Ce$_2$PdS$_4$ [Fdd2] by DFT (r2SCAN) => theoretical bandgap 0.2 eV
TlZn₂KSb₂ [P3̄m1] by hybrid DFT (HSE06) => theoretical bandgap 0.8 eV
MgInGaO$_4$ [Imma] by hybrid DFT (HSE06) => theoretical bandgap 3.7 eV
C$_{11}$H$_{10}$N$_4$O$_3$S$_2$ [P$\bar{1}$] by hybrid DFT (HSE06) => theoretical bandgap 3.5 eV
AlS [C2/m] by hybrid DFT (HSE06) => theoretical bandgap 2.6 eV
spinel Hf$_3$N$_4$ by hybrid DFT (HSE06) => theoretical bandgap 1.9 eV; vs experiment: Hf3N4 (I-43d): band gap 2.05 eV (soft X-ray absorption and emission spectroscopy)
Zr$_3$Cu$_4$Ge$_2$ [P$\bar{6}$2m] by DFT (r2SCAN) => theoretical bandgap 0.0 eV
LiPd(IO$_3$)$_4$ [P$\bar{1}$] by hybrid DFT (HSE06) => theoretical bandgap 2.4 eV
Hg$_2$P$_2$Se$_6$ [C2/c] by r²SCAN+rVV10 => theoretical bandgap 1.4 eV
V$_{15}$WFe$_4$ [P4/mmm] by DFT (r2SCAN) => theoretical bandgap 0.0 eV
Sn$_5$(BF$_4$)F$_9$ [P2$_1$/c] by hybrid DFT (HSE06) => theoretical bandgap 4.9 eV
Na$_2$Ga$_2$Te$_3$Se [C2] by hybrid DFT (HSE06) => theoretical bandgap 2.4 eV